Relaxed structures from a DFT study of C on O's site in Al2O3 (R-3c)

They can include metastable forms and reference structures, such as a clean host or a free molecule. Learned potentials proposed many of the starting structures, and made any amorphous part.

A periodic cell (Al32CO47, charge +6), relaxed in r2SCAN with forces of up to 0.19 eV/Å left:
80
Lattice="-4.7595 -8.2436 0 -9.5189 0 0 -4.7595 -2.7479 -8.6638" pbc="T T T"
Al -14.274 -8.218 -8.41
Al -11.898 -4.137 -8.393
Al -9.553 -8.266 -8.349
Al -7.141 -4.145 -8.295
O -13.388 -9.609 -7.594
O -15.953 -8.309 -7.635
O -11.197 -8.341 -7.563
O -13.582 -6.753 -7.562
O -8.79 -6.787 -7.585
O -10.988 -5.491 -7.551
O -8.793 -4.266 -7.628
O -11.169 -2.633 -7.569
O -6.487 -2.626 -7.572
O -8.575 -9.656 -7.532
O -6.22 -5.488 -7.526
O -13.531 -4.216 -7.497
Al -4.859 -2.748 -6.919
Al -11.958 -6.883 -6.763
Al -9.49 -2.76 -6.804
Al -7.132 -6.869 -6.72
Al -16.539 -9.507 -6.391
Al -9.44 -5.51 -6.373
Al -11.956 -9.582 -6.288
Al -14.334 -5.523 -6.224
O -10.211 -9.632 -5.494
O -10.068 -4.003 -5.465
O -14.995 -9.744 -5.425
O -12.635 -8.161 -5.369
O -7.888 -8.224 -5.384
O -15.241 -6.906 -5.387
O -10.529 -6.683 -5.36
O -12.757 -5.71 -5.372
O -7.888 -5.687 -5.416
O -5.463 -3.961 -5.351
O -7.981 -2.759 -5.424
O -12.517 -3.001 -5.161
Al -11.524 -4.648 -4.895
Al -9.577 -8.05 -4.702
Al -14.315 -8.257 -4.561
Al -7.222 -4.241 -4.563
Al -5.273 -2.581 -4.258
Al -9.358 -2.709 -4.186
Al -7.146 -6.931 -4.069
Al -12.01 -6.997 -4.02
C -12.316 -2.458 -4.022
O -3.765 -1.807 -3.453
O -10.909 -8.336 -3.27
O -8.653 -4.139 -3.271
O -11.247 -2.641 -3.345
O -6.259 -8.278 -3.183
O -8.83 -7.075 -3.246
O -13.608 -7.001 -3.187
O -6.439 -5.409 -3.248
O -11.334 -5.251 -3.206
O -6.53 -2.881 -3.184
O -8.816 -1.272 -3.218
Al -9.509 -5.486 -2.4
Al -7.185 -1.393 -2.332
Al -4.964 -5.71 -2.248
Al -2.303 -1.252 -2.115
Al -14.262 -8.297 -1.884
Al -7.192 -4.122 -1.88
Al -9.631 -8.132 -1.807
Al -11.844 -4.281 -1.589
O -3.098 -2.719 -1.154
O -12.621 -8.38 -1.069
O -7.966 -8.378 -1.069
O -10.338 -6.674 -1.107
O -12.922 -5.561 -1.079
O -8.088 -5.52 -1.097
O -5.479 -4.264 -1.145
O -10.194 -4.191 -1.078
O -5.656 -1.383 -1.125
O -5.538 -6.854 -0.99
O -7.871 -2.636 -1.031
O -10.439 -1.375 -0.98
Al -4.776 -2.769 -0.295
Al -11.942 -6.91 -0.245
Al -7.204 -6.874 -0.229
Al -9.484 -2.747 -0.176

A periodic cell (Al32CO47, charge +5, atomic moments summing to 0.6 μB), relaxed in r2SCAN with forces of up to 0.28 eV/Å left:
80
Lattice="-4.7595 -8.2436 0 -9.5189 0 0 -4.7595 -2.7479 -8.6638" pbc="T T T"
Al -9.543 -8.263 -8.357
Al -14.279 -8.226 -8.405
Al -11.895 -4.135 -8.396
Al -7.152 -4.158 -8.323
O -13.381 -9.614 -7.591
O -11.191 -8.355 -7.571
O -15.948 -8.336 -7.608
O -13.57 -6.756 -7.564
O -8.791 -6.785 -7.588
O -10.983 -5.503 -7.568
O -8.796 -4.266 -7.608
O -11.164 -2.639 -7.571
O -6.48 -2.642 -7.575
O -8.581 -9.65 -7.543
O -6.217 -5.495 -7.535
O -13.535 -4.215 -7.508
Al -4.851 -2.745 -6.892
Al -11.934 -6.886 -6.757
Al -9.493 -2.763 -6.791
Al -7.136 -6.88 -6.724
Al -16.561 -9.552 -6.33
Al -11.951 -9.596 -6.279
Al -9.466 -5.525 -6.34
Al -14.322 -5.525 -6.235
O -10.22 -9.674 -5.482
O -10.109 -4.019 -5.452
O -14.979 -9.745 -5.411
O -12.63 -8.156 -5.376
O -7.878 -8.193 -5.4
O -15.227 -6.898 -5.39
O -10.501 -6.768 -5.39
O -12.72 -5.68 -5.387
O -7.883 -5.675 -5.413
O -8.004 -2.765 -5.421
O -5.458 -3.979 -5.35
O -12.529 -2.836 -5.252
Al -11.627 -4.489 -4.842
Al -9.552 -8.11 -4.681
Al -14.3 -8.251 -4.561
Al -7.222 -4.224 -4.567
Al -9.4 -2.71 -4.172
Al -5.206 -2.619 -4.225
Al -7.143 -6.924 -4.079
Al -11.964 -6.969 -4.046
C -2.991 -2.645 -3.91
O -3.807 -1.663 -3.43
O -10.908 -8.329 -3.263
O -8.655 -4.136 -3.265
O -11.304 -2.719 -3.302
O -6.238 -8.264 -3.196
O -8.821 -7.073 -3.242
O -13.581 -6.99 -3.202
O -6.432 -5.404 -3.248
O -11.304 -5.29 -3.232
O -6.523 -2.882 -3.196
O -8.811 -1.272 -3.217
Al -9.512 -5.496 -2.405
Al -4.944 -5.705 -2.255
Al -7.176 -1.386 -2.342
Al -2.314 -1.252 -2.171
Al -14.257 -8.296 -1.89
Al -7.189 -4.123 -1.886
Al -9.621 -8.146 -1.812
Al -11.834 -4.226 -1.67
O -12.617 -8.371 -1.069
O -7.951 -8.375 -1.075
O -10.323 -6.686 -1.099
O -12.896 -5.528 -1.099
O -8.084 -5.519 -1.095
O -5.477 -4.261 -1.148
O -10.2 -4.202 -1.075
O -3.106 -2.697 -1.125
O -5.66 -1.386 -1.116
O -5.526 -6.85 -0.999
O -7.871 -2.634 -1.04
O -10.443 -1.381 -1.008
Al -4.774 -2.769 -0.275
Al -11.933 -6.892 -0.232
Al -7.194 -6.879 -0.225
Al -9.49 -2.748 -0.186

A periodic cell (Al32CO47, charge +5, atomic moments summing to 0.7 μB), relaxed in r2SCAN with forces of up to 0.17 eV/Å left:
80
Lattice="-4.7595 -8.2436 0 -9.5189 0 0 -4.7595 -2.7479 -8.6638" pbc="T T T"
Al -14.263 -8.223 -8.403
Al -11.891 -4.137 -8.388
Al -9.542 -8.266 -8.332
Al -7.15 -4.141 -8.312
O -13.379 -9.614 -7.59
O -11.187 -8.356 -7.554
O -15.946 -8.297 -7.63
O -13.564 -6.753 -7.558
O -8.795 -6.771 -7.59
O -10.982 -5.505 -7.566
O -6.22 -5.497 -7.555
O -8.798 -4.266 -7.603
O -6.479 -2.634 -7.57
O -8.572 -9.653 -7.513
O -13.533 -4.221 -7.508
O -11.182 -2.629 -7.534
Al -4.854 -2.756 -6.888
Al -9.492 -2.761 -6.781
Al -11.929 -6.884 -6.74
Al -7.147 -6.842 -6.722
Al -16.528 -9.463 -6.359
Al -11.944 -9.6 -6.261
Al -9.489 -5.517 -6.322
Al -14.317 -5.53 -6.232
O -10.211 -9.696 -5.465
O -14.964 -9.717 -5.442
O -12.627 -8.16 -5.365
O -7.89 -8.145 -5.422
O -15.229 -6.895 -5.39
O -10.494 -6.778 -5.37
O -12.704 -5.696 -5.373
O -7.897 -5.656 -5.411
O -10.16 -4.006 -5.444
O -5.533 -4.017 -5.396
O -8.027 -2.761 -5.42
O -12.823 -3.09 -5.012
Al -11.652 -4.48 -4.75
Al -9.553 -8.131 -4.65
Al -7.218 -4.207 -4.575
Al -14.294 -8.236 -4.55
Al -5.098 -2.691 -4.256
Al -9.408 -2.702 -4.159
C -12.263 -2.135 -4.211
Al -7.145 -6.909 -4.075
Al -11.959 -6.978 -4.038
O -3.765 -1.573 -3.454
O -11.281 -2.664 -3.41
O -8.644 -4.126 -3.262
O -10.907 -8.318 -3.246
O -6.236 -8.26 -3.189
O -8.815 -7.052 -3.229
O -13.579 -6.988 -3.192
O -6.427 -5.405 -3.24
O -11.317 -5.287 -3.182
O -6.457 -2.881 -3.216
O -8.796 -1.268 -3.216
Al -9.498 -5.489 -2.394
Al -7.15 -1.396 -2.351
Al -4.953 -5.721 -2.236
Al -2.321 -1.28 -2.159
Al -14.253 -8.31 -1.885
Al -7.17 -4.119 -1.896
Al -9.606 -8.139 -1.809
Al -11.84 -4.262 -1.612
O -3.113 -2.719 -1.16
O -12.612 -8.38 -1.058
O -7.943 -8.385 -1.06
O -10.315 -6.687 -1.081
O -12.908 -5.553 -1.069
O -8.071 -5.513 -1.091
O -5.471 -4.271 -1.142
O -10.189 -4.195 -1.081
O -5.648 -1.379 -1.107
O -5.522 -6.863 -0.983
O -7.859 -2.637 -1.047
O -10.443 -1.391 -1.007
Al -4.776 -2.774 -0.27
Al -11.931 -6.907 -0.228
Al -7.192 -6.878 -0.215
Al -9.48 -2.747 -0.186

A periodic cell (Al32CO47, charge +6), relaxed in r2SCAN with forces of up to 0.64 eV/Å left:
80
Lattice="-4.7595 -8.2436 0 -9.5189 0 0 -4.7595 -2.7479 -8.6638" pbc="T T T"
Al -14.262 -8.233 -8.434
Al -9.465 -8.199 -8.382
Al -11.857 -4.178 -8.385
Al -7.188 -4.115 -8.394
Al -4.736 -2.747 -8.284
O -13.398 -9.649 -7.623
O -8.568 -9.617 -7.577
O -11.143 -8.376 -7.6
O -15.914 -8.287 -7.629
O -13.492 -6.768 -7.612
O -6.189 -5.448 -7.589
O -13.518 -4.231 -7.592
O -11.204 -2.644 -7.565
O -6.404 -2.64 -7.586
O -8.768 -6.747 -7.538
O -10.949 -5.508 -7.538
O -8.789 -4.236 -7.536
Al -11.846 -6.894 -6.734
Al -7.108 -6.801 -6.739
Al -9.561 -2.776 -6.736
Al -12.066 -9.595 -6.409
Al -16.569 -9.449 -6.411
Al -14.17 -5.58 -6.382
Al -9.512 -5.511 -6.148
O -15.029 -9.737 -5.45
O -12.602 -8.149 -5.45
O -10.149 -9.814 -5.442
O -7.854 -8.163 -5.41
O -10.414 -6.92 -5.375
O -15.174 -6.819 -5.448
O -12.613 -5.578 -5.414
O -7.841 -5.593 -5.374
O -10.269 -4.006 -5.373
O -5.39 -3.923 -5.378
O -8.002 -2.749 -5.411
C -5.429 -2.748 -5.384
Al -14.271 -8.23 -4.676
Al -9.411 -8.161 -4.443
Al -11.808 -4.289 -4.412
Al -7.312 -4.148 -4.416
Al -11.866 -6.94 -4.087
Al -7.085 -6.848 -4.09
Al -9.56 -2.718 -4.088
O -6.188 -8.23 -3.286
O -13.525 -6.991 -3.286
O -11.202 -2.85 -3.258
O -8.788 -1.258 -3.287
O -10.948 -8.291 -3.234
O -8.732 -6.97 -3.214
O -11.155 -5.451 -3.196
O -6.385 -5.361 -3.226
O -8.637 -4.09 -3.199
O -3.808 -4.122 -3.247
O -6.395 -2.851 -3.247
O -3.998 -1.263 -3.233
Al -4.73 -2.747 -2.533
Al -9.503 -5.508 -2.389
Al -4.706 -5.541 -2.443
Al -7.186 -1.38 -2.431
Al -2.337 -1.316 -2.44
Al -14.259 -8.242 -2.14
Al -9.486 -8.198 -1.879
Al -11.849 -4.163 -1.867
Al -7.174 -4.135 -1.862
O -5.425 -4.126 -1.169
O -3.205 -2.655 -1.16
O -5.592 -1.469 -1.158
O -7.834 -8.384 -1.081
O -10.231 -6.763 -1.077
O -12.84 -5.496 -1.081
O -8.052 -5.497 -1.08
O -10.23 -4.231 -1.083
O -7.833 -2.611 -1.082
O -12.72 -8.341 -1.001
O -5.425 -6.869 -0.992
O -10.353 -1.282 -1.004
Al -7.174 -6.861 -0.297
Al -11.849 -6.829 -0.294
Al -9.486 -2.794 -0.283
Al -4.741 -2.749 -0.018

A periodic cell (Al32CO47, charge +5, atomic moments summing to 0.7 μB), relaxed in r2SCAN with forces of up to 0.24 eV/Å left:
80
Lattice="-4.7595 -8.2436 0 -9.5189 0 0 -4.7595 -2.7479 -8.6638" pbc="T T T"
Al -14.251 -8.23 -8.421
Al -9.473 -8.189 -8.384
Al -11.858 -4.181 -8.385
Al -7.199 -4.109 -8.399
Al -4.749 -2.741 -8.288
O -13.373 -9.631 -7.596
O -8.57 -9.611 -7.594
O -11.135 -8.368 -7.597
O -15.915 -8.289 -7.631
O -13.517 -6.748 -7.59
O -6.204 -5.445 -7.603
O -13.52 -4.219 -7.601
O -11.202 -2.642 -7.568
O -6.421 -2.63 -7.633
O -8.767 -6.743 -7.536
O -10.959 -5.512 -7.533
O -8.799 -4.23 -7.538
Al -11.872 -6.901 -6.729
Al -7.106 -6.8 -6.735
Al -9.545 -2.756 -6.727
Al -16.586 -9.457 -6.412
Al -11.972 -9.647 -6.348
Al -14.207 -5.501 -6.334
Al -9.516 -5.508 -6.132
O -10.237 -9.856 -5.389
O -15.052 -9.735 -5.448
O -12.599 -8.157 -5.445
O -7.865 -8.169 -5.417
O -10.423 -6.924 -5.375
O -15.182 -6.816 -5.448
O -12.624 -5.574 -5.406
O -7.838 -5.584 -5.379
O -10.294 -4.006 -5.376
O -5.477 -3.882 -5.436
O -8.057 -2.749 -5.411
C -4.943 -2.748 -5.409
Al -14.276 -8.232 -4.692
Al -9.448 -8.239 -4.491
Al -7.212 -4.093 -4.474
Al -11.827 -4.282 -4.412
Al -11.865 -6.94 -4.089
Al -7.112 -6.839 -4.095
Al -9.545 -2.741 -4.097
O -6.199 -8.227 -3.291
O -13.526 -6.995 -3.286
O -11.2 -2.853 -3.255
O -8.8 -1.265 -3.286
O -10.963 -8.296 -3.221
O -8.757 -6.99 -3.234
O -11.157 -5.45 -3.193
O -6.376 -5.37 -3.228
O -8.613 -4.109 -3.227
O -3.811 -4.128 -3.229
O -6.42 -2.865 -3.189
O -4.002 -1.276 -3.223
Al -4.747 -2.755 -2.535
Al -4.714 -5.55 -2.439
Al -9.492 -5.51 -2.403
Al -7.199 -1.388 -2.424
Al -2.339 -1.315 -2.439
Al -14.268 -8.244 -2.146
Al -9.492 -8.197 -1.899
Al -11.848 -4.163 -1.868
Al -7.179 -4.13 -1.89
O -5.426 -4.134 -1.155
O -3.207 -2.654 -1.153
O -7.846 -8.378 -1.09
O -10.227 -6.763 -1.074
O -12.837 -5.496 -1.08
O -8.048 -5.496 -1.08
O -10.226 -4.23 -1.086
O -7.847 -2.615 -1.07
O -5.6 -1.463 -1.144
O -12.723 -8.34 -1.007
O -5.427 -6.863 -1.003
O -10.36 -1.287 -1.016
Al -7.181 -6.861 -0.269
Al -11.848 -6.829 -0.292
Al -9.492 -2.795 -0.261
Al -4.75 -2.747 -0.013

A periodic cell (Al76CO113, charge +6), relaxed in r2SCAN with forces of up to 0.10 eV/Å left:
190
Lattice="7.1392 9.6176 4.3319 11.8987 -1.3739 -4.3319 -4.7595 10.9915 -4.3319" pbc="T T T"
Al 7.139 9.618 -8.248
O 7.904 8.134 -7.564
O 5.453 9.7 -7.572
O 8.051 11.022 -7.558
Al 7.222 6.746 -6.376
Al 4.532 11.027 -6.402
Al 9.611 11.173 -6.4
O 8.78 4.235 -5.425
O 6.235 5.537 -5.416
O 10.955 5.49 -5.405
O 4.027 6.783 -5.412
O 8.765 6.799 -5.412
O 1.651 8.368 -5.406
O 6.48 8.45 -5.382
O 11.111 8.353 -5.409
O 3.893 9.618 -5.413
C 6.434 9.62 -5.371
O 6.482 10.79 -5.44
O 1.648 10.878 -5.427
O 11.115 10.891 -5.419
O 4.022 12.447 -5.417
O 8.769 12.434 -5.412
O 6.23 13.691 -5.411
O 10.968 13.74 -5.428
O 8.79 14.991 -5.408
Al 7.127 4.117 -4.576
Al 11.9 4.126 -4.574
Al -0.01 8.23 -4.576
Al 2.357 12.376 -4.565
Al 11.899 12.374 -4.569
Al 9.5 16.49 -4.579
Al 7.22 12.488 -4.453
Al 9.611 8.065 -4.428
Al 4.529 8.2 -4.432
Al 11.879 1.442 -4.065
Al 9.515 5.408 -4.082
Al 4.755 5.486 -4.089
Al -2.324 9.588 -4.063
Al 11.882 9.622 -4.091
Al 2.291 9.66 -4.077
Al 4.755 13.731 -4.088
Al 9.572 13.78 -4.083
Al 11.832 17.817 -4.073
O 7.979 -0.034 -3.302
O 7.855 2.839 -3.252
O 5.687 4.137 -3.25
O 7.871 5.359 -3.253
O 5.459 7.024 -3.269
O 8.052 8.213 -3.268
O 12.779 8.239 -3.25
O 5.464 9.543 -3.27
O 10.19 9.481 -3.299
O 3.069 11.106 -3.25
O 7.906 11.102 -3.262
O 12.595 11.107 -3.253
O 5.714 12.342 -3.276
O 10.451 12.393 -3.251
O 12.639 13.638 -3.25
O -1.655 13.704 -3.302
O 15.049 15.199 -3.284
O 10.272 15.253 -3.252
O 10.215 1.217 -3.229
O 12.633 2.87 -3.242
O 10.443 4.076 -3.248
O 3.108 5.411 -3.249
O 12.618 5.368 -3.246
O 10.237 6.904 -3.197
O 0.709 6.988 -3.25
O -1.462 8.221 -3.244
O 3.226 8.285 -3.197
O 0.672 9.521 -3.248
O -1.709 11.134 -3.197
O 0.892 12.378 -3.25
O 3.108 13.607 -3.249
O 7.913 13.648 -3.215
O 5.496 15.201 -3.249
O 8.063 16.489 -3.249
O 12.858 16.51 -3.219
O 10.218 17.755 -3.245
Al 7.145 9.618 -2.57
Al 9.5 2.743 -2.401
Al 4.76 2.767 -2.414
Al 14.284 2.833 -2.418
Al -2.334 6.822 -2.417
Al 7.122 6.794 -2.432
Al 11.918 6.838 -2.394
Al 2.327 6.856 -2.392
Al -0.02 11.005 -2.397
Al 4.688 11.04 -2.425
Al 9.579 11.027 -2.434
Al 14.245 10.992 -2.417
Al 2.383 15.094 -2.411
Al 7.139 15.143 -2.401
Al 11.909 15.114 -2.403
Al 9.429 19.201 -2.423
Al 4.741 0.017 -1.931
Al 2.393 4.145 -1.929
Al 7.136 4.104 -1.924
Al 11.887 4.11 -1.92
Al -0.016 8.243 -1.927
Al 4.672 8.245 -1.867
Al 9.54 8.17 -1.87
Al 14.234 8.253 -1.929
Al 2.35 12.37 -1.92
Al 7.175 12.429 -1.881
Al 11.9 12.381 -1.924
Al 16.637 12.351 -1.932
Al 0.013 16.485 -1.93
Al 4.76 16.456 -1.927
Al 9.507 16.481 -1.933
O 6.434 8.281 -1.227
O 8.641 9.681 -1.216
O 6.32 10.891 -1.219
O 4.02 1.491 -1.091
O 1.428 2.758 -1.104
O 6.21 2.752 -1.085
O -0.748 3.965 -1.075
O 4.035 4.024 -1.088
O 8.79 3.986 -1.085
O 1.641 5.607 -1.081
O 6.396 5.649 -1.093
O 11.168 5.589 -1.078
O 15.962 5.622 -1.079
O 3.822 6.877 -1.071
O 8.566 6.853 -1.063
O 13.346 6.869 -1.082
O 1.621 8.133 -1.08
O 11.153 8.126 -1.077
O 15.92 8.112 -1.107
O 13.519 9.735 -1.089
O 4.02 9.752 -1.067
O 1.418 10.996 -1.084
O 10.933 10.965 -1.097
O 15.717 10.987 -1.098
O 4.056 12.237 -1.089
O 8.803 12.245 -1.064
O 13.534 12.258 -1.087
O 1.642 13.847 -1.085
O 6.408 13.847 -1.075
O 11.179 13.869 -1.082
O 3.832 15.098 -1.083
O 8.594 15.122 -1.085
O 1.65 16.375 -1.093
O 6.403 16.374 -1.084
O 4.04 17.984 -1.104
O 6.175 19.267 -1.071
Al 2.405 1.446 -0.295
Al 16.569 9.616 -0.3
Al 2.414 17.795 -0.284
Al 4.745 5.506 -0.244
Al 9.528 5.46 -0.238
Al 2.329 9.617 -0.24
Al 11.881 9.607 -0.245
Al 4.76 13.74 -0.243
Al 9.527 13.771 -0.241
Al 7.129 9.618 -0.113
Al 4.786 2.784 0.225
Al 11.886 6.85 0.24
Al 2.355 6.879 0.242
Al 14.218 11.01 0.22
Al 2.383 15.074 0.231
Al 7.142 15.12 0.237
Al 7.169 6.804 0.264
Al 4.678 10.991 0.263
Al 9.543 11.054 0.26
O 5.497 4.264 1.074
O 3.32 5.54 1.087
O 8.072 5.467 1.088
O 10.243 6.731 1.074
O 5.518 6.82 1.08
O 3.071 8.366 1.072
O 7.86 8.351 1.082
O 12.566 8.354 1.087
O 5.667 9.618 1.082
O 10.359 9.62 1.083
O 3.064 10.877 1.085
O 7.86 10.883 1.083
O 12.582 10.879 1.074
O 5.512 12.412 1.085
O 10.252 12.505 1.088
O 3.309 13.713 1.075
O 8.073 13.759 1.073
O 5.501 14.96 1.088
Al 4.68 8.244 1.902
Al 9.543 8.183 1.906
Al 7.165 12.428 1.902
Al 7.131 9.616 2.282
O 6.321 8.343 3.385
O 8.643 9.553 3.383
O 6.435 10.956 3.391

A periodic cell (Al76CO113, charge +5, atomic moments summing to 0.7 μB), relaxed in r2SCAN:
190
Lattice="7.1392 9.6176 4.3319 11.8987 -1.3739 -4.3319 -4.7595 10.9915 -4.3319" pbc="T T T"
Al 7.132 9.624 -8.248
O 7.905 8.141 -7.583
O 5.441 9.708 -7.618
O 8.061 11.025 -7.583
Al 9.604 11.157 -6.402
Al 7.185 6.831 -6.332
Al 4.641 10.976 -6.345
O 8.78 4.238 -5.422
O 6.231 5.543 -5.416
O 10.952 5.491 -5.405
O 4.04 6.792 -5.415
O 8.763 6.808 -5.409
O 1.636 8.364 -5.413
O 11.111 8.354 -5.409
O 6.397 8.485 -5.435
O 3.841 9.619 -5.416
C 6.93 9.616 -5.414
O 6.398 10.748 -5.397
O 1.634 10.881 -5.421
O 11.116 10.887 -5.42
O 4.035 12.439 -5.415
O 8.77 12.422 -5.42
O 6.228 13.681 -5.412
O 10.965 13.74 -5.43
O 8.789 14.987 -5.412
Al 7.124 4.124 -4.579
Al 11.903 4.131 -4.576
Al -0.007 8.229 -4.579
Al 2.368 12.364 -4.574
Al 11.895 12.376 -4.57
Al 9.498 16.486 -4.576
Al 4.64 8.257 -4.488
Al 7.188 12.4 -4.499
Al 9.601 8.077 -4.43
Al 11.883 1.447 -4.071
Al 9.517 5.412 -4.08
Al 4.755 5.509 -4.095
Al -2.325 9.584 -4.068
Al 2.318 9.638 -4.09
Al 11.883 9.621 -4.093
Al 4.76 13.721 -4.089
Al 9.546 13.766 -4.087
Al 11.824 17.824 -4.078
O 8.014 -0.018 -3.273
O 5.687 4.142 -3.253
O 3.109 5.41 -3.253
O 7.875 5.359 -3.25
O 0.71 6.985 -3.251
O 5.481 7.021 -3.268
O 0.682 9.515 -3.251
O 10.191 9.483 -3.295
O 12.595 11.106 -3.251
O 5.706 12.332 -3.264
O 10.448 12.389 -3.253
O -1.651 13.698 -3.302
O 10.263 15.246 -3.257
O 15.026 15.221 -3.263
O 8.061 16.484 -3.252
O 10.239 1.218 -3.232
O 7.858 2.843 -3.25
O 12.64 2.871 -3.246
O 10.445 4.074 -3.248
O 12.62 5.368 -3.249
O 10.239 6.909 -3.198
O -1.463 8.221 -3.244
O 8.059 8.208 -3.248
O 12.778 8.239 -3.248
O 3.257 8.269 -3.228
O 5.441 9.528 -3.214
O -1.706 11.128 -3.204
O 3.065 11.103 -3.246
O 7.907 11.092 -3.249
O 0.893 12.378 -3.248
O 3.108 13.607 -3.248
O 7.891 13.624 -3.236
O 12.634 13.64 -3.249
O 5.495 15.198 -3.248
O 12.847 16.517 -3.235
O 10.214 17.755 -3.249
Al 7.132 9.61 -2.582
Al 9.504 2.723 -2.4
Al 4.762 2.77 -2.418
Al 14.287 2.825 -2.419
Al -2.36 6.836 -2.412
Al 7.124 6.791 -2.428
Al 11.919 6.835 -2.392
Al 2.342 6.867 -2.409
Al -0.014 10.999 -2.403
Al 4.68 11.03 -2.419
Al 9.577 11.027 -2.43
Al 14.248 10.993 -2.409
Al 2.384 15.096 -2.407
Al 7.142 15.131 -2.409
Al 11.907 15.124 -2.405
Al 9.458 19.221 -2.41
Al 4.747 0.015 -1.931
Al 2.396 4.149 -1.936
Al 7.141 4.1 -1.925
Al 11.884 4.1 -1.917
Al -0.017 8.241 -1.93
Al 9.54 8.169 -1.868
Al 4.675 8.255 -1.898
Al 14.237 8.254 -1.93
Al 2.35 12.372 -1.923
Al 7.171 12.426 -1.899
Al 11.902 12.384 -1.924
Al 16.637 12.355 -1.929
Al 0.012 16.486 -1.932
Al 4.759 16.455 -1.926
Al 9.514 16.489 -1.925
O 6.44 8.269 -1.208
O 8.65 9.682 -1.204
O 6.318 10.894 -1.203
O 4.021 1.491 -1.093
O 6.213 2.749 -1.086
O 1.434 2.764 -1.111
O -0.744 3.973 -1.078
O 4.038 4.025 -1.09
O 8.792 3.982 -1.083
O 1.645 5.61 -1.087
O 6.402 5.642 -1.091
O 11.169 5.587 -1.079
O 15.957 5.621 -1.082
O 8.573 6.847 -1.058
O 3.829 6.883 -1.08
O 13.346 6.868 -1.084
O 1.625 8.137 -1.087
O 11.155 8.127 -1.075
O 15.915 8.115 -1.114
O 13.526 9.735 -1.082
O 4.011 9.752 -1.054
O 1.417 10.998 -1.083
O 10.937 10.966 -1.097
O 15.724 10.987 -1.091
O 4.052 12.239 -1.086
O 8.804 12.246 -1.066
O 13.536 12.258 -1.085
O 1.641 13.849 -1.083
O 6.407 13.844 -1.077
O 11.179 13.87 -1.085
O 3.83 15.101 -1.076
O 8.594 15.118 -1.092
O 1.648 16.377 -1.09
O 6.401 16.372 -1.086
O 4.038 17.982 -1.103
O 6.175 19.265 -1.072
Al 2.406 1.448 -0.299
Al 16.569 9.613 -0.271
Al 2.41 17.796 -0.267
Al 4.747 5.51 -0.247
Al 9.53 5.454 -0.234
Al 2.33 9.618 -0.238
Al 11.887 9.609 -0.24
Al 4.759 13.741 -0.24
Al 9.529 13.772 -0.244
Al 7.13 9.619 -0.116
Al 4.79 2.781 0.223
Al 2.359 6.879 0.232
Al 11.892 6.852 0.244
Al 14.236 11.004 0.235
Al 2.381 15.086 0.241
Al 7.138 15.12 0.234
Al 7.166 6.811 0.259
Al 4.681 10.991 0.261
Al 9.542 11.049 0.255
O 5.498 4.264 1.073
O 3.319 5.538 1.083
O 8.07 5.471 1.088
O 10.246 6.732 1.078
O 5.517 6.819 1.081
O 3.07 8.364 1.073
O 7.862 8.352 1.082
O 12.579 8.357 1.089
O 5.67 9.62 1.083
O 10.364 9.619 1.083
O 3.065 10.881 1.086
O 7.863 10.883 1.083
O 12.587 10.881 1.073
O 5.511 12.418 1.085
O 10.253 12.502 1.082
O 3.307 13.718 1.079
O 8.071 13.759 1.071
O 5.493 14.97 1.09
Al 4.682 8.246 1.903
Al 9.542 8.186 1.909
Al 7.164 12.425 1.905
Al 7.131 9.617 2.282
O 6.318 8.34 3.368
O 8.651 9.552 3.369
O 6.438 10.967 3.373

A periodic cell (Al32CO47, charge +6), relaxed in HSE06 with forces of up to 0.20 eV/Å left:
80
Lattice="-4.7595 -8.2436 0 -9.5189 0 0 -4.7595 -2.7479 -8.6638" pbc="T T T"
Al -14.262 -8.233 -8.436
Al -9.463 -8.201 -8.381
Al -11.86 -4.178 -8.385
Al -7.186 -4.11 -8.393
Al -4.737 -2.746 -8.291
O -13.399 -9.651 -7.626
O -8.566 -9.616 -7.581
O -11.143 -8.378 -7.598
O -15.915 -8.286 -7.629
O -13.489 -6.767 -7.616
O -6.186 -5.449 -7.59
O -13.519 -4.233 -7.594
O -11.206 -2.642 -7.563
O -6.407 -2.636 -7.594
O -8.771 -6.747 -7.531
O -10.949 -5.505 -7.532
O -8.787 -4.237 -7.531
Al -11.84 -6.898 -6.735
Al -7.107 -6.794 -6.738
Al -9.566 -2.779 -6.735
Al -12.076 -9.595 -6.413
Al -16.563 -9.445 -6.414
Al -14.165 -5.592 -6.39
Al -9.513 -5.509 -6.14
O -15.028 -9.737 -5.454
O -12.602 -8.148 -5.454
O -15.174 -6.82 -5.453
O -10.145 -9.835 -5.44
O -7.855 -8.165 -5.408
O -10.415 -6.918 -5.371
O -12.613 -5.578 -5.416
O -7.842 -5.597 -5.371
O -10.27 -4.006 -5.37
O -5.388 -3.903 -5.377
O -8.006 -2.749 -5.412
C -5.41 -2.747 -5.384
Al -14.272 -8.231 -4.685
Al -9.407 -8.147 -4.435
Al -11.804 -4.294 -4.41
Al -7.321 -4.148 -4.413
Al -11.866 -6.946 -4.087
Al -7.08 -6.844 -4.089
Al -9.566 -2.716 -4.089
O -6.188 -8.234 -3.292
O -13.528 -6.991 -3.294
O -11.204 -2.852 -3.26
O -8.787 -1.256 -3.294
O -10.946 -8.29 -3.233
O -8.728 -6.97 -3.209
O -11.157 -5.452 -3.195
O -6.386 -5.358 -3.227
O -8.639 -4.088 -3.197
O -3.807 -4.124 -3.243
O -6.398 -2.854 -3.24
O -4.001 -1.261 -3.23
Al -4.733 -2.748 -2.526
Al -9.503 -5.508 -2.388
Al -4.704 -5.54 -2.444
Al -7.185 -1.385 -2.432
Al -2.34 -1.317 -2.44
Al -14.259 -8.242 -2.147
Al -9.484 -8.206 -1.873
Al -11.857 -4.159 -1.863
Al -7.167 -4.129 -1.86
O -5.421 -4.127 -1.166
O -3.208 -2.653 -1.158
O -5.595 -1.469 -1.153
O -7.833 -8.385 -1.081
O -10.233 -6.764 -1.078
O -12.841 -5.496 -1.081
O -8.05 -5.497 -1.08
O -10.232 -4.231 -1.083
O -7.833 -2.61 -1.082
O -12.722 -8.344 -1.003
O -5.42 -6.868 -0.995
O -10.355 -1.282 -1.009
Al -7.167 -6.866 -0.3
Al -11.858 -6.833 -0.298
Al -9.484 -2.786 -0.288
Al -4.741 -2.748 -0.011
